formula & symmetry & case & method & remark & result & observed \\
\hline
In2GaP2Sb & Imm2 & Pb substituting for Ga, 1 in 5 & r2SCAN meta-GGA & - & a 4.265 Å; b-axis lattice constant 12.74 Å; c-axis length 6.047 Å; average bond length at the dopant site (4 nearest neighbors) 2.798 Å; change in cell volume per atom 2.994 % & - \\
GeO & Imm2 & - & r2SCAN+rVV10 & - & a 2.956 Å; b-axis lattice constant 12.97 Å; c-axis length 4.137 Å; ρ$_{calc}$ 3.711 g/cm³; mean nearest-neighbour distance 1.934 Å; average interlayer spacing 6.486 Å & - \\
Cd$_4$SeTe$_3$ & Cm & - & DFT (PBEsol) & - & a 7.801 Å; b-axis lattice constant 4.514 Å; c-axis length 14.93 Å; ρ$_{calc}$ 5.847 g/cm³; mean nearest-neighbour distance 2.735 Å; avg. distance from Se to its 4 NNs 2.685 Å & - \\
Ti$_2$ZrScP$_2$ & I4mm & Cl$_\text{P}$ center (next to 4 Sc, 4 Ti and 1 Zr), site fraction 1/10 & r2SCAN meta-GGA & - & a 3.704 Å; c-axis length 14.45 Å; average bond length at the dopant site (9 nearest neighbors) 2.736 Å; change in cell volume per atom 0.024 % & - \\
zinc-blende beryllium selenide & F-43m & Ge$_\text{Se}$ center, site fraction 1/27 & r2SCAN meta-GGA & - & a 5.168 Å; average bond length at the dopant site (4 nearest neighbors) 2.310 Å; change in cell volume per atom 0.316 % & - \\
V$_2$CaO$_5$ & P2$_1$/m & - & r2SCAN meta-GGA & - & a 4.929 Å; b-axis lattice constant 3.571 Å; c-axis length 11.31 Å & - \\
B2 RhAl & Pm-3m & Ru substituting for Al, 12.5% Ru & DFT (PBEsol) & - & a 2.986 Å; average bond length at the dopant site (8 nearest neighbors) 2.619 Å; change in cell volume per atom 1.452 % & - \\
InAl7N8 & Pm & O substituting for N (site 2 of 8), 1 in 16 & r2SCAN meta-GGA & - & a 5.489 Å; b-axis lattice constant 3.156 Å; c-axis length 10.28 Å; average bond length at the dopant site (4 nearest neighbors) 2.024 Å; change in cell volume per atom 1.229 % & - \\
AuPt$_3$La$_2$Si$_4$ & P-4m2 & - & r2SCAN meta-GGA & - & a 4.327 Å; c-axis length 9.927 Å & - \\
PdRaO$_3$ & P6$_3$mc & - & r2SCAN meta-GGA & - & a 5.857 Å; c-axis length 5.324 Å & - \\
1T-vanadium disulfide & - & - & rVV10 & - & a 3.243 Å; c-axis length 5.819 Å & a = 3.29, c = 5.66 Å (octahedral, metal-rich sample) \\
Sr2CaAg2 & P4/mbm & Eu substituting for Sr, 1 in 12 & DFT (PBEsol) & - & a 8.255 Å; c-axis length 4.553 Å; average bond length at the dopant site (6 nearest neighbors) 3.279 Å; change in cell volume per atom -0.701 % & - \\
HfMn8Al3 & P3m1 & Sn substituting for Al (next to 3 Al, 1 Hf and 12 Mn), 1 in 9 & r2SCAN meta-GGA & doubtful: the cells may be in different spin or electronic states, so their differences needn't come from the stated change & a 4.946 Å; c-axis length 7.898 Å; average bond length at the dopant site (16 nearest neighbors) 2.950 Å; change in cell volume per atom 0.086 % & - \\
Bi$_2$Sr$_2$O$_5$ & P2$_1$/c & - & r2SCAN meta-GGA & - & a 7.175 Å; b-axis lattice constant 7.033 Å; c-axis length 6.306 Å & - \\
B20 ruthenium monosilicide & - & Sr$_\text{Ru}$ center, site fraction 1/16 & r2SCAN meta-GGA & - & a 4.780 Å; average bond length at the dopant site (13 nearest neighbors) 2.891 Å; change in cell volume per atom 4.574 % & - \\
Ga$_3$Co$_4$Mg & R-3m & Si$_\text{Ga}$ center (8-fold site), site fraction 1/12 & r2SCAN meta-GGA & - & a 4.045 Å; c-axis length 19.81 Å; average bond length at the dopant site (8 nearest neighbors) 2.381 Å; change in cell volume per atom -0.698 % & - \\
Co$_2$FeSe$_4$ & C2/m & - & DFT (PBEsol) & - & a 11.60 Å; b-axis lattice constant 3.512 Å; c-axis length 6.069 Å; ρ$_{calc}$ 7.549 g/cm³; mean nearest-neighbour distance 2.349 Å; lattice angle β of the conventional cell 119.4 degrees & - \\
AgHg2InS4 & I-42m & - & r2SCAN meta-GGA & - & a 5.913 Å; c-axis length 11.59 Å & - \\
sodalite-type tetracalcium trialuminate & - & S$_\text{O}$ center (3-fold site), 3.85% S substitution & DFT (PBEsol) & - & a 8.838 Å; average bond length at the dopant site (2 nearest neighbors) 2.232 Å; change in cell volume per atom 1.782 % & - \\
pyrochlore lutetium stannate & - & Ca$_\text{Lu}$ center, site fraction 1/8 & r2SCAN meta-GGA & - & a 10.32 Å; average bond length at the dopant site (8 nearest neighbors) 2.493 Å; change in cell volume per atom 0.671 % & - \\
A-site-ordered perovskite Cu$_3$Fe$_4$LuO$_{12}$ & - & Pt$_\text{Cu}$ center, site fraction 1/6 & r2SCAN meta-GGA & doubtful & a 7.305 Å; average bond length at the dopant site (4 nearest neighbors) 1.978 Å; change in cell volume per atom 1.638 % & - \\
ZrRb$_2$Cl$_4$Br$_2$ & I4/m & - & r2SCAN meta-GGA & - & a 7.290 Å; c-axis length 10.68 Å & - \\
As$_2$SSe$_2$ & P-1 & Sn$_\text{As}$ center (next to 3 Se), site fraction 1/12 & rVV10 & - & a 3.506 Å; b-axis lattice constant 8.915 Å; c-axis length 9.412 Å; average bond length at the dopant site (3 nearest neighbors) 2.712 Å; change in cell volume per atom -0.661 % & - \\
Fe$_2$BaP$_2$O$_8$ & R-3 & - & r2SCAN meta-GGA & - & a 4.848 Å; c-axis length 23.54 Å & a = 4.87, c = 23.36 Å (powder XRD) \\